copper trifluoride (CuF3) (space group P6_322), neutral point defect V_Cu, 24 atoms per supercell by DFT (r2SCAN) → calculated widest gap near the Fermi level 0.588 eV
InNbO4 (space group Pnc2), neutral In-on-Nb antisite, 24-atom cell by DFT (LDA) → calculated widest gap near the Fermi level 3.153 eV, calculated gap between filled and empty levels 0.000 eV
Sr2ScBiO6 (space group R-3) by hybrid DFT (HSE06) → calculated widest gap near the Fermi level 3.768 eV, calculated gap between filled and empty levels 3.768 eV
BaSrTiSe4 (space group P2_1/m) by PBE0 → calculated widest gap near the Fermi level 3.259 eV, calculated gap between filled and empty levels 3.259 eV
Hg2ZnS3 (space group C2) by hybrid DFT (HSE06) → calculated widest gap near the Fermi level 2.500 eV, calculated gap between filled and empty levels 2.500 eV
InGa3N4 (space group Pmm2), point defect C_N (next to 2 Ga and 2 In), substituted fraction x = 1/16 by hybrid DFT (HSE06) → calculated widest gap near the Fermi level 1.257 eV, calculated gap between filled and empty levels 1.257 eV, net spin moment of the cell 1 μB, largest spin moment on one atom 0.430 μB; vs experimental value: InGa3N4 (alloy, P63mc): band gap = 2.55 eV (film, 105 nm, 295 K, optical transmission)
germylpotassium (KGeH3) (space group Pmn2_1) by hybrid DFT (HSE06) → calculated widest gap near the Fermi level 3.361 eV, calculated gap between filled and empty levels 3.361 eV
V2Se3 (space group Cm) by hybrid DFT (HSE06) → calculated widest gap near the Fermi level 1.068 eV, calculated gap between filled and empty levels 1.068 eV